Task: estimate the GGA-PBE result for zinc-blende GaP (space group F-43m, #216).
Answer: volume 20.8 Å³ per atom
As measured, GaP (F-43m) has a volume of 20.24 Å³/atom (diffraction).

Task: estimate the r2SCAN meta-GGA result for rhombohedral LaYAl2O6 (space group R32, #155) (uniaxially strained by +2% along [0001], zero transverse strain).
Answer: mean distance to the nearest neighbour 1.998 Å, shortest distance from Al to its first shell of neighbours 1.900 Å and longest distance from Al to its first shell of neighbours 1.923 Å